First-principles data

We ran PBEsol on TiGeSi (F222) (-3% uniaxial strain along [100]) and found that its d_max from Si to its first coordination shell is 2.805 Å and its average lateral strain is 0.545 %.

When hafnium titanium aluminum carbide (Hf3TiAl2C2) (P-3m1) (+0.75% biaxial strain in the (0001) plane) is calculated with PBEsol, the mean atomic volume is 15.8 Å³ per atom.

When 2H-SiC (-1.5% uniaxial strain along [11-20]) is calculated with PET-OMat-S (machine-learned potential), the mean atomic volume is 10.4 Å³ per atom. Experiment gives unstrained SiC (P63mc) a volume of 10.34 Å³/atom (diffraction).

We ran r²SCAN on intermetallic TiTa2Nb2Ru5 (P4/mmm) (+3% biaxial strain in the (001) plane, other dimensions held) and found that its electronic density of states near the Fermi level (within about 0.2 eV) is 0.930 states/eV per atom, its E(ε) − E(0) is 44.38 meV/atom and its mean in-plane stress σ∥ (positive = tensile) is 14.58 GPa.